B2 YAu (Pm-3m)
functional: DFT (PBEsol)
atomic volume: 22.4 A^3/atom
measured: volume = 22.54 Å³/atom (diffraction)